| Crystal | Space group | System | Functional | Remark | Result | measured |
|---|---|---|---|---|---|---|
| cobalt monoboride | Pnma | [001], [010] shear strain component = +1.5% | r²SCAN | - | theoretical band gap 0.0 eV | unstrained CoB (Pnma): band gap = 0 eV (a metal, no gap) |
| CuZr2As3 | P-4m2 | - | PBEsol | - | bulk modulus K 125 GPa | - |
| AuAg2Zn | I4/mmm | cell parameters taken from AuCu2Zn | TM | - | density of states within about 0.2 eV of the Fermi energy 0.248 states/eV per atom; mean Fermi speed 13.17 10⁵ m/s | - |
| 1T-PdSe2 | P-3m1 | at 20 GPa | HSE06 | - | theoretical band gap 0.0 eV | PdSe2 (layered pentagonal, Pbca) at ambient pressure: band gap = 0.49 eV (300 K, photoconductor spectral response) |
| TaRu5Si4 | P4/mmm | biaxially strained by +0.75% in the (110) plane | GAM | doubtful | energy relative to the unstrained structure 1.889 meV per atom | - |
| MgPt5 | Cmmm | - | EAM (force field) | - | lowest Γ-point phonon frequency excluding acoustic modes (imaginary reported as negative) 85.98 cm-1 | - |
| BaAuZnGe2 | I4mm | - | MACE-MPA-0 (machine-learned potential) | - | lowest Γ-point phonon frequency excluding acoustic modes (imaginary reported as negative) 53.75 cm-1 | - |
| SnGeSi4 | Imm2 | under an applied pressure of 2 GPa | HSE06 | - | theoretical band gap 0.8 eV | - |